## Ta2NbAsO10 (Amm2), +3% biaxial strain in the (001) plane
PET-OMat-S+D3(BJ) (machine-learned potential) results
volume: 17 Å³ per atom

## tetragonal GST124 (GeSb₂Te₄) (I4̄m2, No. 119)
PBEsol results
volume: 32 Å³ per atom

## orthorhombic AuPd₂ (Cmcm, No. 63), at 8 GPa
EAM (force field) results
volume: 15 Å³ per atom

## CuBS2 (I-42d), -2.4% biaxial strain in the (001) plane
PET-OMAD-S (machine-learned potential) results
volume: 13 Å³ per atom

## trigonal ditantalum nitride (Ta₂N) (P3̄m1, No. 164)
r2SCAN results
volume: 13 Å³ per atom

## Li2CdSnS4 (Pmn21), +3.6% biaxial strain in the (001) plane
r2SCAN results
volume: 24 Å³ per atom
experiment: unstrained Li2CdSnS4 (Pmn21): volume 22.48 Å³/atom (296 K, diffraction)

## Sn2CS2 (I4/mmm)
PBE+D3(BJ) results
volume: 18 Å³ per atom

## Na2NiC2O6 (R-3)
PBE+U results
volume: 11 Å³ per atom